Computed values

[hybrid DFT (HSE06)] Rb2SiS3 (C2/m): theoretical direct gap Eg^dir = 4.00 eV
[r2SCAN+rVV10] Ag2PdO2 (Immm): calculated density = 8.81 g/cm3, ΔE vs. competing phases = 29 meV per atom, cohesive energy (E_coh) = 3.64 eV atom⁻¹
[r2SCAN+rVV10] LiReO2F4 (P-421m): calculated density = 5.28 g/cm3, ΔE vs. competing phases = -32 meV per atom, cohesive energy (E_coh) = 4.76 eV atom⁻¹
[our DFT code (r2SCAN, Freysoldt)] Sn center in Al40Ga6In2N48: depth of the (+/−) charge transition level = 0.301 eV, effective Hubbard U of the defect = -0.196 eV, Franck-Condon ionization energy = 1.49 eV
[r2SCAN+rVV10] MgSnI4 (P-31m): V/N = 37.6 Å3/atom
[DD-RSH-CAM with spin-orbit coupling] ordered Cs0.5K0.5I (Fm-3m, cubic): theoretical Eg = 5.88 eV
[our DFT code (PBEsol)] HfO2: monoclinic HfO2 with 3 O added, in charge state −2, structure 4ab640: energy relative to the starting structure = 0.19 eV
[VASP (PBE)] 1.5 µm of AlGaAsP, doped to 1e15 cm⁻³ (remark: an upper limit): tunneling current density at breakdown (log10) = -20 A/cm²
[r2SCAN+rVV10] CoSbTe (P21/c): E_f = -0.20 eV atom⁻¹
[r2SCAN+rVV10] Cs2YbCl4 (I4/mmm), (114) surface (remark: may be polar): surface energy per unit area = 0.44 J m⁻²
[r2SCAN+rVV10] BeO2H2 (001) (C2, monoclinic): VBM depth below vacuum = 6.78 eV
[r2SCAN+rVV10] PtY (Pm-3m, cubic): calculated density = 11.31 g/cm3, ΔE vs. competing phases = 68 meV per atom, cohesive energy (E_coh) = 6.49 eV atom⁻¹, density of states at the Fermi energy = 0.50 per eV per atom
[RPBE] PtZrGe (Pnma, orthorhombic), compare: structure: V0 (RPBE) = 17.71 Å3/atom, E_form (GGA-RPBE) = -0.966 eV atom⁻¹; vs expt.: volume 16.91 Å³/atom (295 K, diffraction)
[DD-r2SCANH with spin-orbit coupling] V2MgBaNa2O8 (P-3m1, trigonal): theoretical Eg = 6.85 eV
[hybrid DFT (HSE06)] ordered Ga0.5Al1.5O3 (Pna21, orthorhombic): theoretical direct gap Eg^dir = 5.88 eV; vs expt.: Ga0.5Al1.5O3 (alloy, R-3c): band gap 7.88 eV (film, XPS energy-loss onset)
[DFT (r2SCAN)] PbThP2O8 (I-4m2, tetragonal): calculated density = 6.37 g/cm3, cohesive energy (E_coh) = 5.95 eV atom⁻¹
[DFT-PBEsol] Ir on 3-plane MgSe on InP(110): base-10 logarithm of the density of mid-gap states = 12.35 per eV and cm², W_sep = 1.09 J m⁻²
[r2SCAN+rVV10] TlHf2Te4 (C2/m): V/N = 33.5 Å3/atom
[DFT (r2SCAN)] UK4O5 (P-1, triclinic): V/N = 17.9 Å3/atom
[r2SCAN+rVV10] HfBrCl (P3m1, trigonal): V/N = 22.4 Å3/atom
[r2SCAN+rVV10] CrLaSe3 (102) (Pnma, orthorhombic) (remark: may be polar): surface energy per unit area = 0.96 J m⁻²
[r2SCAN+rVV10] CdCs2Br6 (P2/m, monoclinic): V/N = 38.3 Å3/atom
[our DFT code (PBEsol)] Si: the Si(001) surface with 1 Ge, 4 O and 1 H added, and 1 Si removed, structure 9eb807: energy relative to the starting structure = -4.69 eV
[optB86b-vdW] GaSbO4 (Cmmm, orthorhombic): calculated density = 6.40 g/cm3, ΔE vs. competing phases = -90 meV per atom; vs expt.: GaSbO4 (rutile, P42/mnm): density 6.54 g/cm³